* barium lead hafnium oxide (Ba$_{2}$PbHf$_{3}$O$_{9}$) in P4/mmm, #123: PBE0@PBE theoretical band gap E$_{g}$ 5.5 eV
* CuSbCl$_{2}$I$_{2}$ in P3m1, #156, at a pressure of 3 GPa: PBE+D3(BJ) DOS near E$_{F}$ (about ±0.2 eV) 0.554 states/eV per atom
* intermetallic Mn$_{3}$Ag$_{2}$Cu$_{5}$ in P4/mmm, #123, ε$_{biax}$ = +1.6% in the (001) plane: r²SCAN DOS near E$_{F}$ (about ±0.2 eV) 0.400 states/eV per atom, spin polarization around the Fermi energy -22.23 %, max. atomic spin moment m$_{s}$ 3.727 Bohr magnetons
* SnGeSi$_{4}$ in C222$_{1}$, #20: GGA-PBE (remark: doubtful: it includes the strain energy of another functional's geometry) ΔE$_{f}$ 0.1 eV/atom
* Hf$_{3}$LaCaLiO$_{9}$ in P3m1, #156: MACE-MPA-0 (machine-learned potential) (remark: without LO-TO splitting) highest phonon wavenumber at q = 0 (without LO–TO splitting) 825 cm^-1
* barium lanthanum tantalum oxide (Ba$_{2}$LaTaO$_{6}$) in C2/m, #12: r2SCAN+rVV10 (remark: doubtful: it includes the strain energy of another functional's geometry) ΔE$_{f}$ -3.5 eV/atom
* In3AuSn in Cm, -2% uniaxial strain along [010]: MACE-MPA-0 (machine-learned potential) (remark: doubtful: it relaxed to a cell whose proportions differ from the given one's by over 8%) strain-induced change in total energy 0.320 meV atom⁻¹, σ (uniaxial, tension positive) -0.184 GPa
* intermetallic Fe$_{3}$CoPtNi in P3m1, #156: r²SCAN (remark: doubtful: it includes the strain energy of another functional's geometry) ΔE$_{f}$ -0.1 eV/atom
* alpha-cristobalite GeO$_{2}$, ε$_{biax}$ = -0.8% in the (110) plane: GGA-PBEsol atomic volume 15 Å^3/atom [measured: unstrained GeO2 (P42/mnm): volume 9.22 Å³/atom (diffraction)]
* KGaSTe in R3m: HSE06@PBE theoretical minimum vertical band gap 1.648 eV
* titanium molybdenum sulfide (TiMoS$_{4}$) in P-6m2, #187: PBE+D3(BJ) atomic volume 18 Å^3/atom
* magnesium zinc oxide (Mg$_{3}$ZnO$_{4}$) in Cmmm, #65: GGA-PBE theoretical minimum vertical band gap 3.202 eV